Relaxed structures from a DFT study of C on La's site in LaAlO3 (R-3c)

They can include metastable forms and reference structures, such as a clean host or a free molecule. Learned potentials proposed many of the starting structures, and made any amorphous part.

A periodic cell (Al40CLa39O120, charge -1), relaxed in r2SCAN:
200
Lattice="-2.6844 -4.6495 13.1107 8.0532 7.7492 8.7405 -13.4219 1.5498 4.3702" pbc="T T T"
Al 0.002 0.013 0.06
O -3.004 0.011 3.296
O -1.153 1.879 3.335
O 1.478 2.523 3.266
C -0.582 0.748 3.851
Al -8.051 1.548 4.379
Al -2.84 1.572 4.38
O -1.214 0.632 5.079
O -6.737 0.649 5.437
O -2.438 3.067 5.439
O -9.418 0.872 5.483
O -7.886 3.098 5.477
La -5.419 3.122 5.501
La 0.088 3.149 5.527
O 2.847 3.129 5.46
O -4.026 0.915 5.57
O 1.39 0.93 5.619
Al 0.082 -0.034 6.549
Al -10.778 0.032 6.582
Al -5.373 -0.007 6.575
Al -2.675 4.645 6.557
Al 2.701 4.661 6.566
O -1.372 -0.811 7.504
O -6.672 -0.926 7.616
O -0.25 1.561 7.569
O -3.948 3.718 7.634
O 1.406 3.732 7.633
O -9.337 -0.689 7.663
O -4.02 -0.649 7.716
La -8.097 1.547 7.665
O -5.545 1.547 7.671
O -10.71 1.552 7.665
La -2.721 1.551 7.732
O -9.299 3.773 7.668
O -6.626 4.016 7.659
O -1.268 4.034 7.668
O 4.092 4 7.665
La 5.393 6.195 7.67
Al -2.698 -1.535 8.717
Al -10.766 3.08 8.734
Al -0.01 3.1 8.741
Al -5.377 3.099 8.756
O -1.369 -2.413 9.758
La -10.78 0.048 9.757
O -7.882 0.012 9.826
O -2.513 0.012 9.825
O -9.42 2.235 9.847
O -4.097 2.178 9.843
O 1.258 2.158 9.795
O -1.422 2.47 9.845
La -8.066 4.64 9.836
O 0.174 4.642 9.841
O -5.192 4.655 9.83
La -2.691 4.666 9.848
La 2.702 4.656 9.842
O -1.407 6.831 9.81
O 3.947 6.833 9.812
O 6.593 7.081 9.78
O -4.073 -2.194 9.87
La -5.384 -0.009 9.851
La 0.003 -0.009 9.854
O -6.767 2.478 9.87
O 1.268 7.11 9.851
O -13.22 -0.082 9.965
Al -5.368 -3.102 10.93
Al -8.048 1.554 10.934
Al -5.368 6.203 10.945
Al -0.013 6.194 10.929
Al -2.684 1.544 10.951
Al 5.393 6.227 10.951
O -3.975 -3.759 12.027
O -5.532 -1.563 12.047
La -2.679 -1.577 12.014
La -13.423 -1.546 12.007
O -10.92 -1.546 12.034
La -8.069 -1.537 12.023
O -0.184 -1.547 12.025
O -9.338 0.644 12.005
O 1.411 0.62 11.999
O -6.632 0.902 12.027
O -1.26 0.924 12.023
La -10.702 3.095 12.024
La -5.382 3.123 12.043
O -2.859 3.09 12.039
La -0.009 3.107 12.028
O 2.478 3.089 12.028
O -6.645 5.288 12.007
O -1.289 5.286 12.003
O 4.045 5.277 11.978
O -3.959 5.554 12.029
O 1.383 5.553 12.046
O -5.525 7.75 12.026
La 2.626 7.712 12
La -2.7 7.762 12.037
O -0.159 7.751 12.014
O -3.938 0.603 12.052
O -12.052 0.918 12.124
O -8.197 3.095 12.053
Al -10.738 -0.001 13.124
Al -5.376 -0.018 13.139
Al -0.001 0 13.116
Al -8.042 4.659 13.127
Al -2.703 4.661 13.124
Al 2.67 4.65 13.113
O -2.497 -3.002 14.081
La 5.387 6.137 14.146
O -4.008 8.41 14.101
La -5.357 -3.172 14.172
La -10.748 -3.088 14.211
O -7.875 -3.1 14.215
O -9.463 -0.923 14.188
O -6.809 -0.612 14.214
O -1.434 -0.566 14.22
O -10.545 1.546 14.222
La -8.059 1.559 14.212
O -5.206 1.552 14.209
La -2.684 1.571 14.207
O 0.19 1.571 14.184
La 2.69 1.554 14.204
O -6.783 3.742 14.212
O -1.408 3.745 14.199
O 3.972 3.748 14.179
O -9.467 4.024 14.237
O -4.102 4.021 14.226
O 1.28 4.033 14.244
O -7.899 6.203 14.199
O -2.524 6.201 14.207
La -0.035 6.217 14.226
O 2.879 6.208 14.2
O -4.156 -0.97 14.316
O -12.123 -0.642 14.261
La -5.369 6.317 14.288
Al -2.61 -1.569 15.263
Al -13.417 -1.546 15.304
Al -8.052 -1.54 15.295
Al -10.739 3.096 15.303
Al -5.365 3.122 15.3
Al 0 3.095 15.302
O -14.726 -2.448 16.315
O -9.318 -2.449 16.385
O -12.022 -2.199 16.425
O -6.606 -2.135 16.395
La -10.756 -0.009 16.402
O -8.232 0.01 16.391
La 0.033 -0.003 16.394
La -5.387 0.071 16.393
O -1.287 2.137 16.356
O -6.643 2.197 16.391
O -3.956 2.427 16.394
O -9.332 2.471 16.423
O 1.408 2.456 16.405
O -5.515 4.638 16.412
O -0.176 4.614 16.425
La -8.03 4.678 16.385
La -2.7 4.667 16.398
La 2.68 4.655 16.391
O 5.195 4.664 16.38
O -3.942 6.801 16.375
O -6.75 6.99 16.443
O -2.905 -0.101 16.455
Al -2.688 1.54 17.49
Al -8.062 1.554 17.492
Al 2.689 1.559 17.489
Al -0.011 6.194 17.491
Al -5.366 6.261 17.478
La -13.468 -1.621 18.647
O -12.163 0.638 18.576
O -6.783 0.607 18.563
O -1.41 0.657 18.579
O -9.468 0.901 18.591
O -4.099 0.932 18.605
O 1.278 0.922 18.592
O -7.885 3.084 18.6
La -5.368 3.136 18.582
O -2.501 3.104 18.568
La 0.006 3.1 18.579
O 2.846 3.112 18.566
O -4.08 5.272 18.553
O 1.286 5.308 18.569
O -6.761 5.53 18.618
O -1.401 5.574 18.614
Al -10.747 0.004 19.676
Al -8.052 4.646 19.68
Al -2.683 4.666 19.666
O -3.963 3.739 20.743
O 1.404 3.739 20.747
O -9.332 3.753 20.747
O -5.554 1.548 20.767
O -0.176 1.548 20.765
O -10.882 1.563 20.763
La -8.057 1.562 20.777
La -2.69 1.568 20.771
O -6.65 4.011 20.794
O -1.281 4.014 20.785
Al -5.373 3.103 21.859
Al -0.002 3.099 21.854
O -9.456 2.201 22.938
O -5.188 4.652 22.947
O -6.777 2.466 22.967
La -8.05 4.657 22.969

A periodic cell (Al40CLa39O120, charge -2, atomic moments summing to 0.6 μB), relaxed in r2SCAN:
200
Lattice="-2.6844 -4.6495 13.1107 8.0532 7.7492 8.7405 -13.4219 1.5498 4.3702" pbc="T T T"
Al -0.004 0.009 0.056
O -3.014 0 3.283
O -1.254 2.034 3.304
O 1.494 2.553 3.262
C -0.496 0.844 3.888
Al -8.06 1.548 4.375
Al -2.801 1.558 4.367
O -1.276 0.688 5.202
O -6.734 0.645 5.415
La 0.066 3.034 5.433
O -9.411 0.868 5.495
O -7.873 3.095 5.474
La -5.396 3.111 5.489
O -2.49 3.088 5.45
O 2.86 3.111 5.459
O -4.036 0.91 5.558
O 1.456 0.885 5.676
Al 0.055 -0.023 6.54
Al -10.78 0.031 6.581
Al -5.371 -0.006 6.565
Al -2.679 4.641 6.55
Al 2.681 4.645 6.554
O -1.378 -0.822 7.518
O -6.681 -0.919 7.6
O -0.227 1.551 7.609
O -3.967 3.728 7.626
O 1.394 3.73 7.621
O -9.35 -0.683 7.679
O -4.028 -0.642 7.726
La -8.097 1.545 7.66
O -10.724 1.553 7.66
O -5.555 1.551 7.659
La -2.705 1.553 7.697
O -9.306 3.769 7.651
O -6.642 4.017 7.676
O -1.292 4.022 7.683
O 4.078 3.997 7.67
La 5.383 6.193 7.665
Al -2.697 -1.536 8.718
Al -10.758 3.072 8.733
Al -0.005 3.096 8.729
Al -5.373 3.099 8.751
O -1.361 -2.42 9.749
O -7.865 0.003 9.831
La -5.375 -0.004 9.844
O -2.506 0.009 9.828
La 0.001 -0.008 9.843
La -10.793 0.054 9.762
O -9.384 2.231 9.813
O -4.078 2.18 9.814
O 1.273 2.166 9.796
La -8.07 4.633 9.832
O 0.179 4.641 9.836
O -5.184 4.652 9.835
La -2.688 4.659 9.838
La 2.701 4.652 9.834
O -1.398 6.828 9.792
O 3.954 6.827 9.79
O 6.596 7.061 9.771
O -4.064 -2.198 9.878
O -6.741 2.466 9.887
O -1.407 2.466 9.857
O 1.278 7.105 9.859
O -13.241 -0.077 9.954
Al -8.048 1.549 10.931
Al -2.685 1.547 10.941
Al 2.682 1.545 10.935
Al -5.37 6.2 10.94
Al -0.014 6.193 10.922
Al 5.394 6.222 10.943
O -3.99 -3.755 12.039
O -10.931 -1.555 12.032
O -5.549 -1.557 12.034
La -2.688 -1.573 12.023
La -13.429 -1.541 12.004
La -8.066 -1.544 12.02
O -0.196 -1.544 12.016
O -9.364 0.648 11.98
O -3.961 0.617 12.021
O 1.398 0.621 11.989
O -1.277 0.927 12.037
La -10.715 3.094 12.032
O -8.208 3.093 12.048
La -5.381 3.12 12.041
O -2.872 3.095 12.028
La -0.009 3.105 12.018
O 2.475 3.09 12.028
O -6.658 5.286 11.991
O -1.3 5.286 11.987
O 4.037 5.276 11.962
O -3.973 5.557 12.042
O -0.177 7.749 12.006
La 2.631 7.721 12
O -5.534 7.751 12.013
La -2.703 7.759 12.032
O -12.085 0.888 12.141
O -6.656 0.9 12.052
O 1.372 5.553 12.055
Al -10.744 -0.008 13.119
Al -5.378 -0.018 13.134
Al -0.007 -0.003 13.114
Al -8.046 4.655 13.122
Al -2.704 4.659 13.119
Al 2.675 4.653 13.113
O -2.511 -3.011 14.091
La 5.419 6.188 14.122
O -4.005 8.405 14.089
La -5.331 -3.175 14.215
La -10.748 -3.097 14.2
O -7.867 -3.105 14.212
O -9.445 -0.92 14.161
O -6.792 -0.617 14.237
O -1.432 -0.582 14.217
O -10.544 1.542 14.219
La -8.058 1.553 14.215
O -5.197 1.554 14.205
La -2.687 1.557 14.212
O 0.193 1.565 14.189
La 2.69 1.554 14.201
O -6.774 3.738 14.196
O -1.401 3.742 14.179
O 3.975 3.739 14.167
O -4.093 4.019 14.235
O 1.287 4.029 14.248
O -7.898 6.195 14.194
O -2.515 6.198 14.207
La -0.033 6.215 14.22
O 2.888 6.204 14.2
O -4.136 -0.944 14.264
O -12.105 -0.657 14.282
O -9.455 4.017 14.25
La -5.375 6.312 14.281
Al -2.643 -1.576 15.28
Al -13.422 -1.548 15.306
Al -8.057 -1.547 15.292
Al -5.367 3.116 15.299
Al -0.001 3.099 15.298
O -14.743 -2.444 16.309
O -1.293 2.16 16.349
O -9.356 -2.448 16.354
O -12.047 -2.203 16.445
O -6.66 -2.154 16.425
O -2.9 -0.05 16.415
La -10.76 -0.014 16.405
O -8.25 0.007 16.389
La -5.384 0.043 16.395
La 0.022 0.003 16.39
O -6.654 2.185 16.373
O -3.966 2.439 16.407
O -9.345 2.466 16.431
O 1.401 2.464 16.414
O -5.527 4.633 16.409
O -0.185 4.625 16.411
La -8.036 4.679 16.384
La -2.701 4.662 16.395
La 2.687 4.662 16.383
O 5.187 4.663 16.379
O -3.952 6.798 16.361
O -6.758 6.972 16.435
Al -2.689 1.531 17.486
Al -8.065 1.551 17.488
Al 2.687 1.556 17.485
Al -0.012 6.194 17.488
Al -5.37 6.256 17.472
O -4.072 5.276 18.539
O 1.298 5.3 18.544
O -12.155 0.632 18.557
O -6.784 0.62 18.552
O -1.408 0.636 18.551
O -9.463 0.903 18.601
O -4.101 0.931 18.604
O 1.281 0.913 18.594
O -7.881 3.087 18.592
La -5.368 3.129 18.575
O -2.496 3.095 18.572
La 0.002 3.099 18.574
O 2.856 3.105 18.568
O -6.755 5.532 18.623
O -1.389 5.565 18.623
La -13.481 -1.614 18.653
Al -10.747 0.001 19.672
Al 2.681 4.646 19.671
Al -8.054 4.653 19.673
Al -2.685 4.66 19.665
La -2.693 1.541 20.748
O -3.976 3.735 20.727
O 1.385 3.737 20.724
O -9.342 3.752 20.734
O -5.561 1.547 20.761
O -0.19 1.546 20.751
O -10.894 1.565 20.754
La -8.059 1.557 20.769
O -6.664 4.009 20.802
O -1.294 4.014 20.798
Al -0.003 3.097 21.849
Al -5.373 3.099 21.853
O -9.45 2.194 22.919
O -5.184 4.646 22.949
O -6.767 2.459 22.971
La -8.052 4.656 22.967

A periodic cell (Al40CLa39O120, atomic moments summing to 0.7 μB), relaxed in r2SCAN:
200
Lattice="-2.6844 -4.6495 13.1107 8.0532 7.7492 8.7405 -13.4219 1.5498 4.3702" pbc="T T T"
O -1.249 -0.294 1.585
C -1.253 0.285 2.856
O -1.219 1.667 3.013
O 1.476 2.425 3.218
O -2.485 -0.118 3.426
Al -8.032 1.54 4.381
Al -2.704 1.564 4.478
O -2.511 3.207 5.247
O 2.804 3.159 5.38
La -2.584 -1.601 5.535
O -6.727 0.74 5.5
O -9.382 0.881 5.509
O -4.072 0.901 5.478
La 0.072 3.022 5.48
La -5.383 3.101 5.494
O -1.432 0.847 5.636
O 1.364 0.919 5.582
Al 0.006 -0.004 6.51
Al -10.758 0.023 6.576
Al -5.353 -0.02 6.558
Al -2.658 4.643 6.551
Al 2.697 4.633 6.56
O -6.658 -0.957 7.584
O -1.298 -0.912 7.623
O -3.97 -0.77 7.62
O -9.293 3.732 7.627
O -3.937 3.664 7.566
O 1.409 3.713 7.605
O -6.615 3.906 7.601
O -1.269 3.866 7.574
O 4.091 3.879 7.603
La 5.345 6.189 7.573
O -10.669 1.487 7.729
La -8.064 1.528 7.66
O -5.455 1.464 7.745
La -2.646 1.523 7.702
O -0.051 1.464 7.786
O 2.619 6.114 7.773
Al -10.757 3.066 8.72
Al -5.343 3.088 8.74
Al 0.015 3.092 8.743
Al -2.666 -1.557 8.757
O -7.904 0.06 9.742
O -5.199 4.725 9.727
O 0.112 4.719 9.726
O -13.375 -0.012 9.842
La -5.362 -0.005 9.838
La 0.031 -0.004 9.823
La -10.833 0.052 9.757
O -2.575 0.062 9.762
La -8.059 4.622 9.826
La 2.662 4.624 9.828
O -1.358 -2.34 9.87
O -4.036 -2.203 9.913
O -9.414 2.314 9.896
O -4.075 2.284 9.898
O 1.316 2.337 9.912
O -6.742 2.496 9.889
O -1.389 2.484 9.879
La -2.67 4.651 9.851
O -1.352 6.957 9.87
O 4.096 7.045 9.917
O 1.356 7.101 9.911
Al -8.043 1.547 10.926
Al -2.67 1.551 10.941
Al 5.348 6.076 10.949
Al 0.011 6.184 10.926
Al -5.367 6.201 10.962
O -6.654 5.225 11.931
O 4.04 5.306 11.948
La -13.387 -1.539 12.009
La -8.103 -1.53 11.966
La -2.635 -1.536 11.999
O -9.336 0.605 11.964
O -3.946 0.611 12.01
O 1.415 0.592 11.96
O -12.028 0.762 11.984
O -6.642 0.811 11.972
O -1.261 0.813 11.97
La -10.717 3.076 12.003
La -5.363 3.107 12.02
La 0.022 3.092 12.032
O -1.292 5.271 11.966
O 1.387 5.415 11.981
O -3.979 5.47 12.01
La -2.65 7.742 12.05
La 2.623 7.725 12.036
O -4.028 -3.875 12.096
O -5.494 -1.588 12.066
O -0.112 -1.637 12.141
O -8.146 3.016 12.149
O -2.789 3.041 12.11
O 2.602 3.015 12.149
O -0.048 7.673 12.105
O -10.82 -1.652 12.159
O -5.603 7.692 12.251
Al -10.725 0 13.113
Al -5.361 0.013 13.106
Al 0.021 -0.004 13.118
Al -2.674 4.646 13.122
Al 2.696 4.647 13.128
Al -8.024 4.663 13.109
La -5.5 -2.989 14.05
O -2.384 -2.928 13.962
O -7.883 6.368 14.016
O -7.987 -3.016 14.079
O -10.611 1.649 14.085
O -5.272 1.61 14.116
O 0.175 1.628 14.094
O -2.55 6.235 14.137
O 2.817 6.263 14.105
O -3.96 8.476 14.124
O -6.754 -0.638 14.242
La 2.699 1.541 14.215
La -8.055 1.555 14.194
La -2.675 1.566 14.203
O -1.374 3.817 14.24
O 4.011 3.861 14.247
La -0.013 6.2 14.23
O -4.1 -0.876 14.297
O -9.434 -0.766 14.279
O -12.099 -0.601 14.289
O -1.39 -0.519 14.278
O -6.741 3.889 14.272
O -4.059 4.018 14.265
O 1.316 4.042 14.287
O -9.405 4.082 14.294
La -5.3 6.224 14.269
Al -2.586 -1.603 15.24
Al -13.4 -1.557 15.299
Al -8.049 -1.555 15.3
Al -10.715 3.102 15.306
Al -5.353 3.102 15.302
Al 0.013 3.079 15.299
O -14.725 -2.532 16.238
O -9.313 -2.492 16.348
O -6.579 -2.397 16.294
O -1.296 2.08 16.314
O -6.665 2.177 16.343
O -9.333 2.305 16.336
O -3.966 2.277 16.327
O -6.749 6.789 16.325
O -3.951 6.783 16.345
O -12.01 -2.317 16.355
La -10.734 -0.007 16.4
La 0.034 -0.034 16.394
La -5.383 0.057 16.376
O 1.403 2.354 16.367
La -8.018 4.609 16.426
La 2.695 4.64 16.386
La -2.681 4.652 16.399
O -1.281 6.968 16.353
O -2.894 -0.228 16.546
O -8.103 -0.106 16.51
O -5.41 4.538 16.521
O -0.13 4.546 16.498
O 5.284 4.583 16.481
Al -16.005 -3.035 17.518
Al -8.044 1.531 17.495
Al -2.688 1.508 17.488
Al 2.704 1.548 17.479
Al -5.365 6.233 17.471
Al 0.001 6.19 17.483
O -2.553 3.167 18.445
O -10.6 -1.496 18.491
O -7.951 3.146 18.491
O 2.824 3.152 18.504
La -13.394 -1.605 18.643
O -12.116 0.741 18.629
O -6.749 0.749 18.64
O -1.387 0.741 18.629
O -9.432 0.914 18.623
O 1.309 0.927 18.63
La -5.355 3.126 18.59
La -0.012 3.096 18.561
O -4.048 5.411 18.628
O 1.315 5.381 18.587
O -4.072 0.977 18.664
O -6.731 5.517 18.652
O -1.37 5.585 18.652
Al -10.718 -0.005 19.675
Al -8.041 4.63 19.683
Al -2.677 4.644 19.662
Al 2.691 4.644 19.652
La -2.682 1.539 20.749
O -9.344 3.724 20.709
O -3.984 3.688 20.677
O 1.364 3.739 20.689
O -1.309 3.847 20.71
La -8.035 1.544 20.772
O -6.673 3.865 20.753
O -10.815 1.488 20.856
O -5.487 1.452 20.908
Al 0.004 3.094 21.849
Al -5.354 3.099 21.871
O -5.2 4.728 22.826
La -2.676 4.643 22.944
La -8.031 4.657 22.947
O -9.418 2.303 22.995
O -6.746 2.524 23.079

A periodic cell (Al16CLa15O48, charge +1), relaxed in r2SCAN with forces of up to 0.20 eV/Å left:
80
Lattice="-5.3688 3.0997 8.7405 -5.3688 -3.0997 -8.7405 0 -6.1993 8.7405" pbc="T T T"
Al -5.377 -3.112 -8.679
Al -2.732 -1.598 -4.395
O -6.504 -2.776 -3.933
O -3.887 -2.416 -3.176
O -5.099 -4.855 -3.006
Al -5.231 -3.207 -2.162
O -5.542 -1.493 -1.369
O -6.779 -3.807 -1.22
La -2.661 -1.552 -1.16
La -5.291 -6.255 -1.027
La -8.071 -1.541 -1.01
O -4.054 -3.727 -0.839
Al -8.058 -4.641 0.017
Al -5.388 -0.008 -0.02
O -1.409 -0.934 0.914
O -6.659 -5.444 0.975
O -9.375 -0.882 1.003
O -4.059 -0.938 0.962
O -6.697 -0.849 1.045
O -5.434 -7.78 1.122
O -3.966 -5.557 1.079
La -5.434 -3.132 1.104
O -7.995 -3.153 1.154
O -2.538 -3.267 1.344
Al -2.749 -1.608 1.987
Al -5.374 -6.264 2.204
Al -8.102 -1.525 2.212
O -5.332 -4.54 3.144
O -2.461 0.14 3.077
La -8.029 -4.587 3.25
O -7.943 0.051 3.19
O -6.823 -6.756 3.305
La -2.706 -4.759 3.286
O -9.302 -2.391 3.343
O -6.649 -2.25 3.32
La -5.451 0.009 3.253
O -4.047 -6.874 3.381
O -3.884 -2.164 3.355
O -1.174 -1.575 3.496
C -1.465 -0.356 3.773
Al -8.125 -7.556 4.348
Al -5.354 -3.111 4.366
Al -10.596 -3.104 4.465
La -5.331 -6.208 5.412
O -9.375 -4.159 5.359
O -6.686 -3.986 5.411
O -4.019 -3.964 5.404
O -1.372 -3.816 5.382
La -8.022 -1.524 5.406
O -3.839 0.614 5.369
O -6.605 0.724 5.357
O -2.624 -6.261 5.53
O -5.342 -1.649 5.586
O -7.89 -6.394 5.686
La -2.848 -1.711 5.671
Al -2.692 -4.682 6.542
Al -8.033 -4.678 6.57
Al -5.359 -0.005 6.553
O -8.108 -2.982 7.468
O -5.328 1.624 7.494
O -4.046 -5.418 7.646
O -2.758 -3.097 7.629
O -9.39 -5.362 7.708
O -1.341 -5.351 7.655
La -5.458 -3.145 7.685
O -6.744 -0.663 7.676
O -4.063 -0.738 7.733
O -6.725 -5.275 7.79
Al -8.031 -1.568 8.758
La -2.625 -4.571 9.713
O -6.663 -2.475 9.689
La -5.335 0.032 9.819
La -8.147 -4.712 9.896
O -3.979 -2.372 9.873
O -5.239 -4.749 9.959
Al -5.387 -3.092 10.919
O -5.548 -1.335 11.87
O -6.751 -3.798 12.012
O -4.113 -3.741 12.165
La -5.436 -3.099 14.241

A periodic cell (Al40CLa39O120, charge +1), relaxed in r2SCAN:
200
Lattice="-2.6844 -4.6495 13.1107 8.0532 7.7492 8.7405 -13.4219 1.5498 4.3702" pbc="T T T"
Al -0.007 0.013 0.04
O -2.492 0.13 3.12
La -5.453 0.032 3.257
O 1.38 2.526 3.362
C -1.47 -0.352 3.795
Al -2.748 1.764 4.345
Al -8.062 1.575 4.37
O -1.158 0.324 4.838
O -6.659 0.669 5.356
O -3.872 0.683 5.374
O -9.371 0.768 5.441
La 0.072 3.109 5.411
La -5.422 3.15 5.478
O -7.917 3.045 5.556
O 2.833 3.055 5.554
O -2.519 2.962 5.655
Al 2.702 4.662 6.546
Al 0.14 -0.078 6.57
Al -10.763 0.035 6.579
Al -5.363 0.013 6.554
Al -2.663 4.651 6.559
O -0.231 1.607 7.415
O -1.37 -0.753 7.523
O -5.4 1.638 7.503
O -10.693 1.616 7.567
La -8.079 1.567 7.643
La 5.407 6.221 7.562
O -6.676 -0.745 7.677
O -4.013 -0.655 7.717
O -9.336 -0.648 7.697
La -2.712 1.564 7.723
O 1.385 3.839 7.658
O -9.373 3.893 7.663
O -3.993 3.905 7.684
O -6.68 4.018 7.716
O -1.304 4.065 7.74
O 4.088 4.063 7.739
Al -8.043 -1.535 8.735
Al -10.767 3.078 8.726
Al -5.358 3.112 8.738
Al -0.008 3.097 8.704
Al -2.679 -1.534 8.768
O -1.322 -2.418 9.724
O 1.316 2.155 9.707
O 6.598 6.917 9.661
O -4.042 -2.269 9.832
La -5.375 0.009 9.843
La -10.7 0.059 9.761
O -9.361 2.22 9.754
O -4.031 2.197 9.751
O -6.697 2.312 9.793
O -1.351 2.348 9.801
La -8.059 4.639 9.809
La 2.638 4.625 9.786
La -2.684 4.667 9.835
O -1.389 6.813 9.781
O 3.939 6.836 9.805
O 1.287 7.026 9.781
O -7.938 -0.067 9.94
O -2.542 -0.036 9.889
La 0.012 0.01 9.858
O -11.999 2.354 9.94
O -5.262 4.591 9.933
O 0.149 4.581 9.922
O -13.12 -0.168 10.076
Al 5.306 6.164 10.734
Al -5.358 -3.087 10.91
Al -8.033 1.566 10.919
Al -2.677 1.563 10.928
Al -5.356 6.215 10.916
Al 0.008 6.205 10.913
O -10.846 -1.454 11.895
O -5.491 -1.486 11.945
O -0.088 -1.448 11.898
O -8.127 3.2 11.899
O -2.787 3.181 11.922
O 2.613 3.216 11.877
O -5.432 7.843 11.887
O -0.063 7.822 11.923
O -4 -3.727 12.049
La -8.063 -1.53 12.007
La -2.653 -1.547 12.037
O -9.37 0.806 12.039
O -4.007 0.772 12.003
O 1.366 0.811 12.035
La -10.69 3.107 11.993
La -5.363 3.125 12.02
La -0.004 3.104 12.018
O 1.447 5.609 12.041
La -2.666 7.789 12.025
La -13.365 -1.563 12.059
O -6.681 0.936 12.096
O -1.319 0.93 12.09
O -6.643 5.446 12.082
O -1.255 5.397 12.055
O 4.223 5.51 12.113
O -3.954 5.599 12.055
O -12.068 0.963 12.217
O 6.909 6.199 12.226
Al -10.717 0.013 13.118
Al -5.358 0.036 13.1
Al 0.008 0.002 13.115
Al -8.019 4.66 13.116
Al -2.665 4.666 13.105
Al 2.682 4.659 13.096
La -5.292 -3.011 14.087
O -9.383 -0.918 14.087
O -4.033 -0.864 14.101
O -6.741 3.701 14.117
O -1.378 3.733 14.146
O 1.302 3.884 14.124
O -3.996 8.398 14.071
La -10.73 -3.08 14.193
O -2.646 -3.091 14.21
O -12.06 -0.792 14.204
O -1.352 -0.766 14.177
O -6.703 -0.744 14.201
La -2.666 1.546 14.192
La 2.669 1.541 14.211
La -8.053 1.556 14.193
O 3.989 3.746 14.155
O -9.412 3.888 14.163
O -4.068 3.951 14.175
La -0.013 6.229 14.209
La -5.28 6.263 14.166
O -7.915 -3.158 14.297
O -10.588 1.469 14.343
O -5.223 1.521 14.291
O 0.107 1.488 14.294
O 2.76 6.124 14.312
O -2.554 6.156 14.272
La 5.201 6.047 14.422
O -7.877 6.088 14.397
Al -2.696 -1.574 15.311
Al -13.409 -1.537 15.313
Al -8.053 -1.531 15.279
Al -10.728 3.103 15.281
Al 0.007 3.105 15.28
Al -5.372 3.162 15.281
O -8.17 0.088 16.278
La -5.343 0.08 16.341
O -2.775 0.131 16.253
O -0.055 4.727 16.277
O -5.593 4.875 16.256
O -14.755 -2.291 16.391
O -9.401 -2.306 16.38
O -4.109 -2.131 16.429
La -10.753 -0.001 16.397
La 0.004 -0.001 16.378
O -1.288 2.341 16.433
O -6.675 2.351 16.412
O 1.4 2.483 16.423
La -8.071 4.588 16.398
La 2.632 4.634 16.429
La -2.64 4.674 16.369
O 5.231 4.678 16.356
O -3.92 6.865 16.431
O -12.078 -2.186 16.485
O -6.753 -2.197 16.48
O -9.37 2.493 16.481
O -4.008 2.55 16.47
Al -8.043 1.55 17.477
Al -2.668 1.569 17.476
Al 2.697 1.55 17.46
Al -5.232 6.215 17.569
O -12.083 0.649 18.483
O -6.717 0.601 18.48
O -1.367 0.612 18.496
O -4.055 0.778 18.517
O 1.311 0.827 18.537
O -4.058 5.162 18.506
O 1.326 5.292 18.501
O -1.364 5.431 18.522
O -6.781 5.56 18.481
La -13.518 -1.59 18.649
O -9.399 0.793 18.561
La -5.352 3.076 18.582
La -0.008 3.098 18.572
O 2.816 3.062 18.618
O -7.906 3.046 18.656
O -2.541 3.003 18.703
Al -10.751 0.008 19.662
Al -8.04 4.624 19.674
Al -2.663 4.652 19.662
O -5.46 1.641 20.634
O -10.84 1.621 20.659
O -0.124 1.621 20.665
La -8.047 1.552 20.767
La -2.682 1.561 20.758
O -9.333 3.823 20.773
O 1.397 3.843 20.775
O -3.953 3.865 20.824
O -6.631 4.056 20.778
O -1.279 4.063 20.816
Al -5.358 3.104 21.846
Al 0.003 3.121 21.84
O -9.439 2.183 22.89
O -6.759 2.347 22.862
O -5.268 4.588 23.041
La -8.024 4.668 22.956

A periodic cell (Al16CLa15O48, charge +1), relaxed in r2SCAN with forces of up to 0.20 eV/Å left:
80
Lattice="-5.3688 3.0997 8.7405 -5.3688 -3.0997 -8.7405 0 -6.1993 8.7405" pbc="T T T"
Al -5.368 -3.084 -8.685
Al -5.356 -6.135 -4.402
O -6.234 -2.259 -3.933
O -5.265 -4.723 -3.186
O -3.722 -2.476 -3.029
Al -5.215 -3.169 -2.17
O -6.859 -3.724 -1.364
La -5.357 -6.221 -1.168
O -5.44 -1.523 -1.23
La -2.611 -1.591 -1.041
La -8.083 -1.534 -1.018
O -4.181 -3.954 -0.858
Al -5.387 0.002 0.008
O -5.322 -7.606 0.906
O -6.582 -5.271 0.967
O -8.029 -3.074 1.034
O -3.981 -0.781 0.969
O -9.284 -0.708 1
O -2.586 -3.082 1.073
La -5.371 -3.022 1.089
O -6.632 -0.823 1.144
O -1.337 -0.734 1.115
O -3.808 -5.501 1.324
Al -5.361 -6.107 1.979
Al -8.105 -1.523 2.204
Al -2.639 -1.509 2.2
O -6.74 -7.206 3.085
O -4.121 -2.386 3.138
La -8.114 -4.579 3.242
O -9.395 -2.431 3.189
La -5.412 -0.055 3.243
La -2.617 -4.577 3.273
O -6.763 -2.442 3.307
O -7.935 -0.047 3.334
O -2.92 -0.009 3.3
O -5.409 -4.855 3.356
O -1.451 -2.379 3.368
O -4.609 -7.513 3.474
C -5.806 -7.845 3.769
Al -2.897 1.518 4.341
Al -5.356 -3.103 4.359
Al -7.98 1.429 4.46
O -7.854 -6.272 5.364
O -2.787 -6.205 5.373
O -9.291 -3.912 5.358
O -3.941 -3.813 5.4
La -8.068 -1.59 5.4
La -2.656 -1.575 5.409
O -5.3 -1.511 5.4
O -6.457 0.921 5.362
O -1.255 -3.924 5.515
O -6.606 -3.863 5.58
La -5.311 -5.973 5.665
O -3.779 0.714 5.673
Al -8.048 -4.655 6.547
Al -2.667 -4.627 6.534
Al -5.34 -0.003 6.565
O -9.46 -5.467 7.493
O -6.848 -0.77 7.47
O -1.425 -5.496 7.639
O -4.09 -5.33 7.621
O -2.655 -3.088 7.639
O -6.781 -5.438 7.72
O -8.127 -3.126 7.676
La -5.372 -3.005 7.687
O -5.393 1.512 7.707
O -4.174 -0.865 7.771
Al -2.694 -1.531 8.711
Al -8.033 -1.556 8.754
La -2.722 -4.745 9.71
O -6.551 -2.255 9.692
La -8.065 -4.7 9.813
O -5.355 -4.665 9.861
O -3.867 -2.417 9.95
La -5.371 0.12 9.891
Al -5.392 -3.09 10.909
O -7.004 -3.809 11.87
O -5.429 -1.559 12.009
O -4.209 -3.892 12.152
La -5.395 -3.04 14.23
